Calculated properties

compound	symmetry	system	method	remark	result	experiment
BaGe2	P-3m1	on the lattice of BaSi2	DFT-PBEsol	-	lowest optical phonon frequency at Γ (imaginary shown as negative) 118.9 cm⁻¹	-
rubidium chloride	P6₃/mmc	-	DFT-PBEsol	-	compression modulus 16 GPa	RbCl (rocksalt, Fm-3m): bulk modulus = 15.6 GPa (293 K)
BaAuZn₃	I4mm	-	r²SCAN+rVV10	-	heat of formation -0.36 eV/atom	-
ordered Si₀.₅Ge₀.₅O₂	Cc	(001) plane strained biaxially by +1.6%	DFT-r2SCAN	-	E(ε) − E(0) 1.657 meV atom⁻¹; average of the two in-plane principal stresses (tension taken as positive) 1.054 GPa	-
manganese telluride	Cmc2₁	-	SevenNet-0 (machine-learned potential)	doubtful	highest Γ-point phonon frequency of the simulation cell 166.5 cm⁻¹	-
IrPdCuGa	F4̄3m	(001) plane strained biaxially by +1%	DFT-r2SCAN	-	computed bandgap energy 0.00 eV	-
delafossite copper gallium oxide	-	+0.8% uniaxial strain parallel to [0001]	mTASK	-	computed bandgap energy 1.67 eV	unstrained CuGaO2 (R-3m): band gap = 2.55 eV (powder, optical absorption)
MgO	Fm-3m	+3.6% biaxial strain in the (110) plane	DFT-r2SCAN	-	theoretical density 3.420 g/cc; mean nearest-neighbor separation 2.123 Å; minimum first-shell coordination distance d_min of Mg 2.123 Å; largest Mg–ligand distance in the first coordination shell 2.173 Å; out-of-plane strain ε_⊥ for the (110) orientation -1.197 %	unstrained MgO (periclase, Fm-3m): density = 3.56 g/cm³
La₂YC₃O₉F₃	Amm2	-	DFT-r2SCAN	doubtful	reciprocal of the direction-averaged inverse hole effective mass 2.500 m_0	-
NbW	Fd3̄m	-	optPBE-vdW	-	mean atomic volume 17.0 Å³ per atom	-
Na₂HgSiS₃Se	Cm	-	DFT-HSE06	-	mean atomic volume 23.7 Å³ per atom	-
calcium ferrite-type strontium indate	-	-	DFT-HSE06	-	computed minimum direct band gap 3.548 eV	band gap = 3.8 eV (orthorhombic, powder, UV-vis diffuse reflectance)